compound & space group & system & theory & result & experiment \\
\hline
HgSe & Cmc21 & - & DFT (LDA) & volume 28.1 A^3/atom & HgSe (F-43m): volume 28.07 Å³/atom (diffraction) \\
kawazulite (Bi$_2$Te$_2$Se) & - & [11$\bar{2}$0]–[1$\bar{1}$00] shear strain: +1.8% & DFT (LDA) & strain-induced change in total energy 0.954 meV atom⁻¹; shearing stress 0.549 GPa & - \\
Y$_2$SiSe & R$\bar{3}$m, #166 & - & DFT-HSE06 & near-Fermi-level density of states (DOS, window half-width ≈ 0.2 eV) 0.138 states/eV per atom & - \\
ScCdGaAl & Pmmm, #47 & - & AM05 & near-Fermi-level density of states (DOS, window half-width ≈ 0.2 eV) 0.322 states/eV per atom; Fermi-surface average of v$_F$ 7.579 10⁵ m/s & - \\
SnTe & Pnma, #62 & -3% (100) biaxial strain & r2SCAN+rVV10 & cell parameter a 12.35 Å; cell parameter along the b axis 4.288 Å; length of lattice vector c 4.626 Å; crystallographic density D$_x$ 6.679 g cm⁻³; mean nearest-neighbour (NN) spacing 2.956 Å; shortest Te–neighbor distance in the first coordination shell 2.956 Å & unstrained SnTe (β, cubic, Fm-3m): density 6.445 g/cm³ \\
Cu$_3$ZnO$_4$ & P$\bar{4}$3m, #215 & - & LDA+U & near-Fermi-level density of states (DOS, window half-width ≈ 0.4 eV) 0.803 states/eV per atom & - \\
BaPbCl$_4$ & P4/mmm, #123 & - & SevenNet-0 (machine-learned potential) & compression modulus 31 GPa & - \\
CsBeAs & C2/m & - & DFT-r2SCAN & softest optical mode frequency at q = 0 (negative if unstable) 36.53 1/cm; orientationally averaged electronic relative permittivity ε$_r$,∞ 5.431; directionally averaged long-wavelength refractive index 2.330 & - \\
Ba$_3$SrTa$_2$O$_9$ & P$\bar{3}$m1, #164 & - & r2SCAN+D3(BJ)-ATM & softest optical mode frequency at q = 0 (negative if unstable) -92.61 1/cm; orientationally averaged electronic relative permittivity ε$_r$,∞ 4.115; directionally averaged long-wavelength refractive index 2.029; birefringence (n$_e$ − n$_o$) -0.051 & - \\
TiTa$_2$N & P4/nmm, #129 & keeping the TiV$_2$N lattice & DFT-r2SCAN & room-temperature resistivity 15.1 uOhm cm & - \\
Hf4CoPd & P4/mmm & - & DFT-r2SCAN & volume 18.6 A^3/atom & - \\
LaTaO$_4$ & Cmc2$_1$, #36 & - & r2SCAN+D3(BJ) & calculated bandgap 3.88 eV & - \\
YSc2InN & P4/mmm & +1.5% uniaxial strain along [110] & DFT-HSE06 & volume 19.4 A^3/atom & - \\
Cs2GeF2Cl4 & I4/mmm & +1% biaxial strain in the (001) plane & DFT-HSE06 & calculated bandgap 4.63 eV & - \\
PtPd2Cu & Cmmm & - & DFT (LDA) & near-Fermi-level density of states (DOS, window half-width ≈ 0.2 eV) 0.937 states/eV per atom; Fermi-surface average of v$_F$ 4.015 10⁵ m/s & - \\
BaAgCu & P$\bar{6}$m2, #187 & - & DFT-PBEsol & volume 25.9 A^3/atom & - \\